{"compound": "Bi₃GaSe₆", "space_group": "Pnma, #62", "method": "r2SCAN meta-GGA", "formation enthalpy [eV per atom]": -0.5}
{"compound": "ZrOTe", "space_group": "P4/nmm", "method": "r2SCAN+rVV10", "formation enthalpy [eV per atom]": -2.4}
{"compound": "NaLaReTcO₆", "space_group": "R3, #146", "method": "r2SCAN meta-GGA", "formation enthalpy [eV per atom]": -2.2}
{"compound": "KFeO₂", "space_group": "R3, #146", "method": "r2SCAN meta-GGA", "formation enthalpy [eV per atom]": -1.7, "expt.": "KFeO2 (Pbca): formation enthalpy = -691 kJ/mol, or -1.79 eV/atom (298 K, thermochemical tables)"}
{"compound": "GaTiO₃", "space_group": "P-31m, #162", "system": "non-spin-polarized", "method": "r2SCAN+U", "formation enthalpy [eV per atom]": -2.7}
{"compound": "RhTaMoO₇", "space_group": "P-1, #2", "method": "r2SCAN+rVV10", "formation enthalpy [eV per atom]": -2.2}
{"compound": "AgCrF₇", "space_group": "P2₁/c, #14", "method": "r2SCAN+U+rVV10", "formation enthalpy [eV per atom]": -2.0}
{"compound": "TaSi", "space_group": "C2/m, #12", "system": "non-spin-polarized", "method": "r2SCAN meta-GGA", "formation enthalpy [eV per atom]": -0.3}
{"compound": "SrInRuO₅", "space_group": "Pna2₁, #33", "method": "r2SCAN meta-GGA", "formation enthalpy [eV per atom]": -1.9}
{"compound": "HgSc8Cr8F48", "space_group": "F-43m", "method": "r2SCAN+U", "formation enthalpy [eV per atom]": -3.6}
{"compound": "BiCoMn₂O₆", "space_group": "P2/c, #13", "method": "r2SCAN+U+rVV10", "formation enthalpy [eV per atom]": -1.7}
{"compound": "MgBeZrSiN₄", "space_group": "Pc, #7", "method": "r2SCAN meta-GGA", "formation enthalpy [eV per atom]": -1.4}